Computed values

According to r2SCAN+D3(BJ), gamma-selenium(IV) oxide (space group No. 26) ((001) in-plane biaxial strain of -1%) (remark: doubtful) has an electron effective mass m* of 0.93 m₀. According to r2SCAN0, LaYSn2Sb2O12 (space group No. 157) ((0001) in-plane biaxial strain of +0.75%) has a theoretical minimum direct band gap of 4.635 eV. When unstrained NiTiO3 (R-3) is measured, the ordered moment is 2.25 μB (powder, for Ni, neutron diffraction). According to HSE06, NiTiO3 (space group R32) (-3% biaxial strain in the (0001) plane) (remark: not the ground state) has a highest spin moment of any atom of 1.682 μB. According to rSCAN, TlSnSbBr6 (space group No. 149) has a theoretical Eg of 2.26 eV. According to r²SCAN, Mg5Ag6Cd (space group No. 71) has a heat of formation of -0.19 eV/atom. At the MS0 level, NpCl3 (neptunium(III) chloride) (space group No. 176) (+1.5% [0001] uniaxial strain, lateral dimensions fixed) shows a highest spin moment of any atom of 3.975 μB, a strain energy Es of 0.863 meV atom⁻¹ and a stress along the uniaxial loading direction (positive for tension) of 1.027 GPa. According to r²SCAN, Mn2Cd5Ga (space group Pbam) (on the lattice of Mn2Zn5Ga) has a theoretical Eg of 0.00 eV. According to r²SCAN, SnGe3Te4 (space group No. 47) has a unit-cell edge length a of 4.287 angstrom, a length of lattice vector b of 6.085 angstrom, a cell length c of 8.601 angstrom, a density ρ of 6.269 g/cm3, an average nearest-neighbor distance of 3.003 angstrom and a d_min(Ge–first shell) of 2.963 angstrom.